Calculated properties

## B5AlSb3As3 in P3m1, #156
GGA-PBEsol results
V/N: 17 Å^3/atom

## ordered PbAl0.5Ga0.5SnH in P3m1, #156
LDA results
density of states N(E) averaged over approximately E_F ± 0.4 eV: 0.263 states/eV per atom

## SrAu2 in P6/mmm, on the lattice of BaAu2
HSE06 results
density of states N(E) averaged over approximately E_F ± 0.2 eV: 0.298 states/eV per atom
⟨v_F⟩: 9.198 10⁵ m/s

## Cs3SbO4 in Imm2, #44
HSE06 results
E_form: -1.5 eV/atom

## copper silicide (Cu8Si) in I4/mmm, #139
PET-OMAD-S (machine-learned potential) results
B_0: 147 GPa

## Mn-Fe-Co-Ni compound MnFe5CoNi in Immm, #71
GGA-PBEsol results
V/N: 11 Å^3/atom

## Co-Sn-Bi compound CoSnBi in R-3m, #166
HSE06+D3(BJ) results
E_form: 0.2 eV/atom

## Sb2O3 in P63mc, #186, pressure: 12 GPa
B1WC results
calculated VBM–CBM gap: 1.6 eV
measured: Sb2O3 (phase not stated) at ambient pressure: band gap 4.2 eV

## Ru7Mo3 in P-6m2
r²SCAN results
density of states N(E) averaged over approximately E_F ± 0.2 eV: 0.887 states/eV per atom

## Mg3Y2LuN3O3 in C2/m, #12, in the unit cell of Mg3LuSc2N3O3
GGA-PBEsol results
G_H: 155.8 GPa
VRH Young's modulus: 388.4 GPa
VRH Poisson's ratio: 0.246
v_L (polycrystal): 8.407 km s⁻¹
polycrystalline transverse sound velocity: 4.877 km s⁻¹

## ordered Ta0.25Nb0.75W0.5Mo1.5 in Immm, #71, pressure: 6 GPa
SevenNet-0 (machine-learned potential) results
V/N: 16 Å^3/atom

## V2CrTe6 in C2/m
HSE06 results
highest spin moment of any atom: 3.229 Bohr magnetons

## wurtzite ZnSe in P63mc, #186, uniaxial [11-20] strain of +3%
HSE06 results
avg. transverse strain ε_T: -0.873 %

## hexagonal close-packed Ar
rVV10 results
C33: 9.74 GPa
C44: 2.11 GPa
VRH Poisson's ratio: 0.280
measured: Ar (solid, Fm-3m): Poisson's ratio 0.261 (76.8 K, Hill average of single-crystal elastic constants)

## ordered Si0.5Ge2.5N4 in Pm, #6, [001]–[010] shear strain: +1.8%
LDA results
remark: doubtful
hole effective mass m_h* harmonically averaged over directions: 6.264 m_0

## Sr-Ni-Cu-Au compound SrNiCuAu in Pm, #6
GGA-PBEsol results
calculated VBM–CBM gap: 0.0 eV

## ordered BaMg0.5Zn0.5As2 in I-4m2, #119
HSE06 results
calculated VBM–CBM gap: 0.2 eV

## barium tungsten copper oxide (Ba2WCuO6) in I4/mmm, #139
GGA-PBEsol results
V/N: 13 Å^3/atom
measured: Ba2WCuO6 (I4/m): volume 13.37 Å³/atom (diffraction)

## Cu3InSnBi in R3
PET-OMAD-S (machine-learned potential) results
lowest zone-center optical phonon frequency (negative if imaginary): 48.49 1/cm

## HfZr4C4P in I4/mmm, #139
r²SCAN results
D_calc: 7.339 g/cc
mean nearest-neighbour (NN) spacing: 2.325 Å
lattice parameter along the a axis: 3.427 Å
lattice parameter c: 23.98 Å
mean distance d_avg of the 6 nearest atoms from the P site: 2.479 Å

## Hf3Ni3Ge2Si in P-62m, #189, +1.2% equibiaxial strain in (10-10)
MS-B86bl results
density of states N(E) averaged over approximately E_F ± 0.2 eV: 0.472 states/eV per atom

## Ag2CdSnTe4 in I-42m, +2% uniaxial strain along [001]
LDA results
calculated VBM–CBM gap: 0.0 eV

## stannite CuMn2InSe4, uniaxial [110] strain of +1%
TASK results
magnetic moment: 0.0 μ_B/atom

## Ag-Al compound Ag5Al4 in P-1, #2, uniaxial [001] strain of -0.75%
r²SCAN results
density of states N(E) averaged over approximately E_F ± 0.2 eV: 0.195 states/eV per atom
E_strain: 0.398 meV per atom
uniaxial tensile stress (negative in compression): -1.106 GPa

## Sr5N2Se2 in C2/m, #12, +3% equibiaxial strain in (001)
r²SCAN results
electron effective mass: 0.27 m_0

## Hf-Fe-Rh-In compound HfFeRhIn in P4/nmm, #129
GGA-PBEsol results
density of states N(E) averaged over approximately E_F ± 0.4 eV: 0.387 states/eV per atom
total energy with respect to the F-43m-ordered phase: -25.96 meV per atom

## Hf2CAs in P63/mmc, #194, +2% equibiaxial strain in (0001)
HSE06 results
calculated VBM–CBM gap: 0.0 eV

## Ni-Pt-Al compound Ni2PtAl3 in P3m1, #156, -1% equibiaxial strain in (10-10)
rVV10 results
density of states N(E) averaged over approximately E_F ± 0.2 eV: 0.522 states/eV per atom
E_strain: 1.940 meV per atom
mean in-plane stress σ_∥ (positive = tensile): -2.375 GPa

## BaSrCu2Se2F2 in P4mm
SevenNet-l3i5 (machine-learned potential) results
C44: 14.36 GPa
VRH Poisson's ratio: 0.354
v_L (polycrystal): 3.816 km s⁻¹
polycrystalline transverse sound velocity: 1.812 km s⁻¹
Debye temperature (elastic): 224.3 K

## Zr2B3 in Cmcm
PET-MAD-S 1.6 (machine-learned potential) results
V/N: 12 Å^3/atom

## beta-O, -2% equibiaxial strain in (0001)
r2SCAN+D3(BJ) results
highest spin moment of any atom: 0.660 Bohr magnetons
E_strain: 0.446 meV per atom
mean in-plane stress σ_∥ (positive = tensile): -0.211 GPa

## BaCaAl2O5 in Cm
GGA-PBEsol results
V/N: 12 Å^3/atom